Compound & Space group & System & Method & B$_{0}$ [GPa] & lab value \\
\hline
terbium tungsten carbide (Tb$_{2}$W$_{2}$C$_{3}$) & #12 & - & DFT-r2SCAN & 179 & - \\
silver magnesium gallium sulfide (AgMg$_{2}$GaS$_{4}$) & #121 & - & DFT-r2SCAN & 63 & - \\
Ti2S3 & C2/m & no spin & DFT-r2SCAN & 89 & - \\
NaBaBO3 & C2/m & - & r2SCAN+rVV10 & 77 & - \\
corundum-type indium(III) oxide & #167 & - & DFT-r2SCAN & 176 & bulk modulus 176 GPa (powder, room-temperature X-ray diffraction in a diamond anvil cell) \\
platinum aluminum phosphide (Pt$_{5}$AlP) & #123 & - & DFT-r2SCAN & 241 & - \\
intermetallic FeCo$_{2}$Sn$_{3}$ & #51 & - & DFT-r2SCAN & 102 & - \\
lanthanum nickel germanide (LaNiGe$_{3}$) & #107 & - & DFT-r2SCAN & 99 & - \\